PET-OMat-S (machine-learned potential) gives monoclinic Sn4AgAuNi2 in C2/m, No. 12 a volume of 20.3 Å³/atom.

DFT-PBEsol predicts that orthorhombic Bi4O4TeS in Cmmm, No. 65 has a volume of 18.7 Å³/atom.

DFT-HSE06 gives Ba2SnGeO6 in P21 a volume of 17.8 Å³/atom.

r²SCAN+D3(BJ)-ATM predicts that orthorhombic silver thiogallate has a volume of 21.3 Å³/atom. Experimentally, AgGaS2 (I-42d) has a volume of 21.15 Å³/atom (diffraction).

DFT-r2SCAN predicts that orthorhombic magnesium orthogermanate in Cmc2_1, No. 36 has a volume of 9.4 Å³/atom. Measurements on Mg2GeO4 (Fd-3m) find a volume of 10.01 Å³/atom (diffraction).

LAK predicts that hexagonal Ru3Cr in P6_3/mmc, No. 194 has a volume of 13.5 Å³/atom.

r²SCAN+rVV10 predicts that monoclinic GaTaOCl4 in C2, No. 5 has a volume of 22.8 Å³/atom.

PET-OMat-S (machine-learned potential) gives hexagonal Cd6Ba5 in P-6m2, No. 187 a volume of 37.3 Å³/atom.

DFT-PBEsol gives monoclinic Pb3SrGe2Se8 in C2, No. 5 a volume of 27.4 Å³/atom.

MACE-MPA-0 (machine-learned potential) predicts that BaTa2O6 in P-31m has a volume of 16.1 Å³/atom.

DFT-PBEsol predicts that orthorhombic GaCu2BS4 in Ama2, No. 40 has a volume of 16.0 Å³/atom.

DFT-HSE06 gives monoclinic Al8P5BiAs2 in Pm, No. 6 a volume of 22.3 Å³/atom.

DFT (LDA) predicts that trigonal Nb3TaSe8 in P-3m1, No. 164 has a volume of 20.3 Å³/atom.

DFT-PBEsol gives monoclinic Al3ScHf in C2, No. 5 a volume of 18.3 Å³/atom.

HSEsol predicts that tetragonal LaBaSb in I4/mmm, No. 139 has a volume of 37.2 Å³/atom.

optPBE-vdW gives monoclinic Sn4Nb3TaZr2Hf2 in C2, No. 5 a volume of 21.4 Å³/atom.